First-principles data

compound; symmetry; case; method; remark; result; measured
GaNbC2; P63mc; -; GGA-PBE; -; "lattice parameter a 3.436 Å; c 10.88 Å; ρ 5.574 g/cm³; average distance from each atom to its closest neighbor 2.029 Å"; -
Sr2RuSnO6; C2/m; -; SevenNet-l3i5 (machine-learned potential); -; mean atomic volume 13 A^3/atom; -
Sn3CuO4; P4mm; at p = 3 GPa; MACE-MPA-0 (machine-learned potential); -; mean atomic volume 17 A^3/atom; -
SnSi5C6; Cm; -1.2% biaxial strain parallel to (001); r²SCAN; -; "harmonic average of the effective mass of holes over crystal directions 0.743 m_0; strain energy 5.000 meV/atom; average in-plane stress (tensile positive) -5.966 GPa"; -
Mn2Ca3O7; Cmcm; -3.6% biaxial strain parallel to (001); B3LYP; -; highest spin magnetic moment among all atomic sites 2.716 μB; -
MgHg4SeTe4; R3m; -; PET-OMAD-S (machine-learned potential); -; "G_VRH 10.48 GPa; VRH Young's modulus 29.00 GPa; elastic constant C11 61.02 GPa; elastic constant C12 34.97 GPa; elastic constant C13 30.08 GPa; elastic constant C33 62.69 GPa"; -
wurtzite GaAs; P63mc; -; GW (G0W0 from PBE); -; computed direct gap Eg,dir 1.272 eV; GaAs (zincblende, F-43m): band gap 1.43 eV
perovskite lutetium chromite; -; at p = 3 GPa; GGA-PBEsol; not the ground state; highest spin magnetic moment among all atomic sites 2.296 μB; LuCrO3 (orthorhombic perovskite (GdFeO3 type), Pnma) at ambient pressure: ordered moment 2.76 μB (for Cr, 1.5 K, neutron powder diffraction)
Al2In3BN6; P31m; uniaxially strained by +1% along [0001]; GGA-PBE; -; "lattice parameter a 5.610 Å; c 5.443 Å; ρ 5.521 g/cm³; average distance from each atom to its closest neighbor 1.835 Å; shortest Al–X distance (X in the first shell) 1.855 Å; maximum first-shell Al–neighbour separation r_max 2.055 Å"; -
Zn3Mg2O5; R3m; -1% biaxial strain parallel to (10-10); GGA-PBEsol; -; lattice strain Δd/d0 of the (10-10) planes 1.060 %; -
GaInSe2; -; ultrathin sheet; GGA-PBEsol; doubtful; VBM depth below vacuum 5.9 eV; -
PdNi2Sn; Fm-3m; -; SevenNet-l3i5 (machine-learned potential); -; lowest ω_opt(Γ) (< 0 if imaginary) 132.4 cm-1; -
HgZnTe2; P3m1; -; WC; -; mean atomic volume 31 A^3/atom; -
Sn4Pt; Ccce; -; vdW-DF-C09; -; formation enthalpy -0.3 eV atom⁻¹; -
beta-quartz silicon dioxide; -; uniaxially strained by -0.5% along [0001]; Vashishta (force field); -; "strain energy 0.069 meV/atom; uniaxial tensile stress (negative in compression) -0.273 GPa"; -
Li2P3; C2/m; at p = 1.5 GPa; HSE; -; computed band gap 1.5 eV; -
ferrous selenide; -; ultrathin sheet, +2% uniaxial strain along the shortest lattice vector; MACE-MPA-0 (machine-learned potential); -; "strain energy 1.028 meV/atom; uniaxial stress (tension positive) 0.520 N/m"; -
AlInO3; R-3c; -; GGA-PBE; -; harmonic average of the effective mass of holes over crystal directions 1.766 m_0; -
NiCoFe2; Pmmm; -; GGA-PBE; -; "near-Fermi-level density of states (DOS, window half-width ≈ 0.2 eV) 0.963 states/eV per atom; mean Fermi velocity ⟨vF⟩ 3.052 10⁵ m/s; degree of spin polarisation around EF -54.18 %; highest spin magnetic moment among all atomic sites 2.564 μB"; -
Ga3YSc2N6; Cm; -; DFT-LDA; -; computed band gap 0.9 eV; -
ZnSiN2; P3m1; +1.5% biaxial strain in the (0001) plane; PET-OMat-S (machine-learned potential); without LO-TO splitting; highest optical phonon frequency at Γ 982 cm-1; -
BaSrFeBiO6; F-43m; at 6 GPa; SevenNet-0 (machine-learned potential); not the ground state; mean atomic volume 14 A^3/atom; -
CuGaInO4; R3m; -; PW91; -; computed band gap 0.0 eV; -
cubic Laves phase Al2Sc; -; at p = 10 GPa; PET-OMAD-S (machine-learned potential); -; mean atomic volume 16 A^3/atom; -
WSiC2; P3m1; -; DFT-LDA; -; near-Fermi-level density of states (DOS, window half-width ≈ 0.2 eV) 0.339 states/eV per atom; -
SnSSe; -; ultrathin sheet, +2.4% equibiaxial in-plane strain; PET-MAD-S 1.6+D3(BJ) (machine-learned potential); -; "strain energy 12.81 meV/atom; mean in-plane 2D stress (positive = tensile) 2.014 N/m"; -
Zr2S3Te; P3m1; -; PBE+D3(BJ); -; "ρ 4.821 g/cm³; average distance from each atom to its closest neighbor 2.626 Å; lattice parameter a 3.594 Å; c 12.51 Å; average Zr-site bond length (6 nearest neighbors) 2.661 Å"; -
YAlN2; P-6m2; -; r²SCAN; -; computed direct gap Eg,dir 0.881 eV; -
AlGaInP3; Cm; uniaxial ε_[010] = +1%, ε⊥ = 0; PBE0@PBE; -; computed direct gap Eg,dir 3.086 eV; -
Ga2B3N4P; Imm2; -; GGA-PBEsol; -; mean atomic volume 9 A^3/atom; -
WTiC; Pna21; -; PET-OMat-S (machine-learned potential); -; mean atomic volume 13 A^3/atom; -
Sn4SSe3; Pm; -; rev-vdW-DF2; -; "lattice parameter a 4.421 Å; b-axis lattice constant 4.161 Å; c 11.61 Å; ρ 5.785 g/cm³; average distance from each atom to its closest neighbor 2.737 Å; cell angle beta (conventional cell) 90.00 degrees"; -